Calculated properties

In experiments on BeTe (F-43m), the band gap is 2.8 eV (indirect).
Task: estimate the HSE06, corrected for spin-orbit coupling result for B3 BeTe.
Answer: theoretical bandgap 2.35 eV

Task: estimate the PBE0 result for Ga2MgS4 [C2/c].
Answer: theoretical bandgap 3.91 eV

Experimentally, LaScO3 (Pnma) has a band gap of 6.0 eV (onset of optical conductivity).
Q: What does rev-vdW-DF2 give for orthorhombic LaScO3 [Pnma]?
A: The theoretical bandgap is 3.92 eV.

Experiment gives SbSI (Pnma) an optical gap of 1.95 eV (paraelectric, 300 K, optical absorption edge).
Task: estimate the r²SCAN result for paraelectric SbSI.
Answer: theoretical bandgap 1.93 eV

Q: What does rev-vdW-DF2 give for antifluorite Rb2S [Fm-3m]?
A: The theoretical bandgap is 1.80 eV.

Q: What does revPBE give for Rb2ZrF6 [P-3m1]?
A: The theoretical bandgap is 6.92 eV.

Q: What does B3LYP give for GdCd4O10B3 [Cm]?
A: The theoretical bandgap is 3.89 eV.

In experiments on GaSm4SbS9 (Aea2), the band gap is 2.23 eV (orthorhombic).
Q: What does r2SCAN0 give for GaSm4SbS9 [Aea2] (based on the r2SCAN crystal structure) (remark: 4f levels left out)?
A: The theoretical bandgap is 4.02 eV.